We ran PBE0 on BaIn4O7 (space group No. 59) and found that its computed band-gap energy is 3.4 eV.
We ran PBEsol on AlCo2Cu5 (space group No. 166) (+1.5% [0001] uniaxial strain, lateral dimensions fixed) and found that its computed band-gap energy is 0.0 eV.
When coronene (C24H12) (external pressure of 4 GPa) is calculated with rVV10, the computed band-gap energy is 2.0 eV. As measured, C24H12 (P21/c) has an optical gap of 2.8 eV (film, 100 nm, electron energy-loss spectroscopy).
We ran HSE06 on F6InKLi2 (space group No. 148) and found that its computed band-gap energy is 7.8 eV.